Computed values

vdW-DF2 predicts that RhMnNi2Se8 in C2/m (at 2 GPa) (remark: not the ground state) has a density of states N(E) averaged over approximately E_F ± 0.4 eV of 0.464 states/eV per atom, a spin polarisation near the Fermi level of -14.34 % and a max. atomic spin moment m_s of 2.610 μB.

HSE06 gives In3GaAl6As6Sb4 in C2, No. 5 (-1% uniaxial strain along [100]) a length of lattice vector a of 5.939 Å, a lattice parameter b of 30.10 Å, a lattice parameter c of 6.020 Å, a mass per unit volume of 4.668 g/cm^3, a mean nearest-neighbor separation of 2.558 Å and a min. Al–1NN distance of 2.494 Å.

SevenNet-l3i5 (machine-learned potential) predicts that Ba2Nb5O9 in P4/mmm (+1.5% biaxial strain in the (100) plane) has a cell volume per atom of 14.2 Å3/atom. Experiment gives unstrained Ba2Nb5O9 (P4/mmm) a volume of 13.29 Å³/atom (diffraction).

HSE06@PBE gives a 2D sheet of Sn3TeSeS4 a calculated lowest direct bandgap of 1.925 eV.

HSE06 predicts that Ti3NbMn4 in Pmmm, No. 47 has a density of states N(E) averaged over approximately E_F ± 0.4 eV of 0.895 states/eV per atom.

PET-OMat-S (machine-learned potential) gives TaCo in Pm-3m, No. 221 (-3% biaxial strain in the (001) plane, other dimensions held) (remark: not the ground state) an energy relative to the unstrained structure of 35.58 meV/atom and a direction-averaged in-plane stress σ_ip (positive for tension) of -13.98 GPa.

r²SCAN gives TiSi3O8 in P2/m, No. 10 a cell volume per atom of 8.4 Å3/atom.

r²SCAN predicts that 15R-ZnS has a hole effective mass m_h* harmonically averaged over directions of 0.439 m_0. Experimentally, ZnS (phase not stated) has a hole mass of 0.58 m_e.

vdW-DF3-opt2 gives TlCaSbBr6 in P312, No. 149 (remark: doubtful) an average electron effective mass of 1.05 m_0.

HSE06 gives TiNiAl2 in P4/mmm (remark: doubtful: it includes the strain energy of another functional's geometry) a formation energy per atom of -0.62 eV/atom.

rMS-RPBEl predicts that Y3Pd2In3 in P-62m, No. 189 has a density of states N(E) averaged over approximately E_F ± 0.2 eV of 0.575 states/eV per atom.

r²SCAN gives Mg2ScWO6 in R3, No. 146 (R3 order with 25% unlike pairs) a length of lattice vector a of 5.192 Å, a lattice parameter c of 14.02 Å, a mass per unit volume of 5.681 g/cm^3 and a mean nearest-neighbor separation of 1.997 Å.